First-principles data

DFT (PBE) run on Ag₂GaLuO₄ [P1̄], C2/m ordered phase finished: volume per atom = 14.2 Å3/atom
DFT (r2SCAN) run on tetragonal SrHfO3 [I4/mcm] finished: volume per atom = 13.6 Å3/atom
DFT (PBE) run on AsBNi₃ [Cmcm] finished: volume per atom = 11.2 Å3/atom
MACE-MPA-0 (machine-learned potential) run on In2SiGeO7 [Cm], +0.8% uniaxial strain along [001] finished: volume per atom = 13.0 Å3/atom
PET-OMat-S (machine-learned potential) run on Au2O3 [Fdd2], at 4 GPa finished: volume per atom = 13.2 Å3/atom [measured: Au2O3 (Fdd2) at ambient pressure: volume = 12.95 Å³/atom (diffraction)]
DFT (PBEsol) run on H₆In₂Li [P321] finished: volume per atom = 11.5 Å3/atom
PBE+U run on F₉Mg₃NiRb [P6̄c2] finished: volume per atom = 18.2 Å3/atom
PET-OMat-S (machine-learned potential) run on LuO₃Ti [P3m1], at 5 GPa finished: volume per atom = 11.1 Å3/atom
DFT (PBEsol) run on PbSe₆Sn₂Sr [P4/mmm] finished: volume per atom = 28.6 Å3/atom
WC run on Hg₂SeTe [P3m1] finished: volume per atom = 31.9 Å3/atom
PET-OMAD-S (machine-learned potential) run on GeInNaS₄ [P6₃], at 4 GPa finished: volume per atom = 25.4 Å3/atom
AM05 run on AlTi [P6̄m2], at 8 GPa finished: volume per atom = 15.3 Å3/atom
vdW-DF-cx run on HfIr3 [Pm-3m] finished: volume per atom = 15.2 Å3/atom [measured: volume = 15.23 Å³/atom (diffraction)]
DFT (PBEsol) run on Ge₂NiPd [Pmn2₁], +1.2% (001) biaxial strain finished: volume per atom = 15.2 Å3/atom
DFT (PBE) run on BiInS₂ [P6̄m2] finished: volume per atom = 30.4 Å3/atom
DFT (LDA) run on cubic Rb3Bi [Fm-3m], -0.75% uniaxial strain along [111] finished: volume per atom = 40.8 Å3/atom
DFT (PBEsol) run on BiO₃Sc [Pnma], under uniaxial strain of -3% in the [100] direction finished: volume per atom = 12.8 Å3/atom [measured: unstrained BiO3Sc (C2): volume = 13.73 Å³/atom (diffraction)]
PET-OMat-S (machine-learned potential) run on GeSi₃ [R3m], under uniaxial strain of +1.2% in the [0001] direction finished: volume per atom = 21.3 Å3/atom
DFT (r2SCAN) run on AlBN₂ [P4̄m2], -3.6% (001) biaxial strain finished: volume per atom = 7.7 Å3/atom
DFT (LDA) run on Al₁₀TaTi₂W₃ [P4mm] finished: volume per atom = 14.9 Å3/atom
DFT (PBE) run on TiW₂ [I4/mmm] finished: volume per atom = 16.1 Å3/atom
DFT (PBE) run on Cl₅Cs₂ISn [I4mm] finished: volume per atom = 37.2 Å3/atom
bond-order (force field) run on zincblende AsGa [F4̄3m], under uniaxial strain of -1% in the [111] direction finished: volume per atom = 22.6 Å3/atom [measured: unstrained AsGa (F-43m): volume = 22.59 Å³/atom (diffraction)]
DFT (PBEsol) run on La₂Sb [I4/mmm] finished: volume per atom = 31.4 Å3/atom [measured: volume = 32.32 Å³/atom (diffraction)]